Relaxed structures from a DFT study of 2H-MoS2 (P63/mmc) with Zr on 4.17% of the Mo sites (7.7×10²⁰ cm⁻³); bulk layered crystal, periodic array of neutral dopants, at the undoped r2SCAN+rVV10 lattice

They can include metastable forms, forms that only their symmetry keeps from distorting, and reference structures, such as a clean host or a free molecule. Many lattices were held, and may come from another functional.

A doped cell (23 Mo, 48 S and 1 Zr atoms), relaxed in r2SCAN+rVV10 on the undoped crystal's lattice:
72
Lattice="0 10.9923 0 -9.5196 5.4962 0 0 0 12.4361" pbc="T T T"
S -6.301 3.637 1.548
S -7.822 6.346 1.529
S -4.715 6.384 1.548
S -1.579 6.451 1.548
S -3.204 9.133 1.548
S -9.512 9.274 1.529
S -1.683 11.843 1.529
S -7.927 11.947 1.548
S -4.791 11.879 1.548
S -3.141 3.644 1.561
S -6.364 9.139 1.561
S -9.512 14.679 1.561
Mo -4.72 4.556 3.108
Mo -1.58 4.636 3.107
Zr -9.512 7.322 3.107
Mo -6.286 7.292 3.109
Mo -3.166 7.323 3.108
Mo -1.632 10.039 3.108
Mo -7.925 10.132 3.108
Mo -4.784 10.052 3.108
Mo -6.339 12.818 3.108
Mo -3.22 12.788 3.107
Mo -9.512 12.855 3.108
Mo -7.873 15.535 3.109
S -6.3 3.637 4.668
S -3.14 3.643 4.654
S -7.823 6.347 4.686
S -4.715 6.383 4.668
S -1.579 6.45 4.668
S -6.365 9.14 4.655
S -3.204 9.133 4.668
S -9.513 9.274 4.685
S -1.682 11.843 4.685
S -7.927 11.946 4.668
S -4.79 11.88 4.668
S -9.513 14.68 4.655
S -3.173 1.832 7.767
S 0 1.832 7.767
S -7.932 4.581 7.768
S -4.759 4.58 7.768
S -1.586 4.581 7.767
S -6.346 7.328 7.768
S -3.173 7.328 7.768
S 0 7.329 7.768
S -7.934 10.077 7.767
S -4.76 10.076 7.768
S -1.587 10.077 7.767
S -6.347 12.825 7.768
Mo -1.587 0.916 9.325
Mo -6.346 3.665 9.326
Mo -3.173 3.664 9.325
Mo 0 3.665 9.325
Mo -7.933 6.412 9.325
Mo -4.76 6.412 9.326
Mo -1.586 6.413 9.325
Mo -6.347 9.16 9.325
Mo -3.174 9.161 9.325
Mo 0 9.161 9.325
Mo -7.933 11.909 9.325
Mo -4.76 11.908 9.325
S -3.173 1.832 10.883
S 0 1.832 10.884
S -7.932 4.581 10.883
S -4.759 4.58 10.883
S -1.586 4.581 10.883
S -6.346 7.328 10.884
S -3.173 7.328 10.883
S 0 7.329 10.883
S -7.934 10.077 10.883
S -4.76 10.076 10.883
S -1.587 10.077 10.883
S -6.346 12.824 10.883
